First-principles data

| compound | symmetry | system | method | result | experiment |
|---|---|---|---|---|---|
| NaMgSb | P4/nmm | - | PBEsol | a 4.610 Å; cell length c 7.634 Å; mass per unit volume 3.461 g cm⁻³; average distance from each atom to its closest neighbor 2.981 Å | a = 4.653, c = 7.64 Å (diffraction) |
| GaAl5Sb3As3 | No. 6 | +1.5% axial strain in the [001] direction | PBEsol | a 7.226 Å; b-axis lattice constant 4.176 Å; cell length c 10.40 Å; mass per unit volume 4.203 g cm⁻³; average distance from each atom to its closest neighbor 2.535 Å; shortest center-to-vertex distance in the Ga coordination polyhedron 2.510 Å | - |